DFT results

As measured, YOCl (P4/nmm) has a volume of 16.75 Å³/atom (diffraction). According to vdW-DF-cx, rhombohedral YOCl has a V/N of 19 Å^3/atom.

At the r2SCAN level, ZnIr2Ru2 (space group P-3m1, #164) shows a V/N of 14 Å^3/atom.

According to r²SCAN+rVV10, Mn7Cu2Bi8 (space group P-3m1) has a V/N of 23 Å^3/atom.

According to r2SCAN, Ca11N8 (space group P-1) has a V/N of 19 Å^3/atom.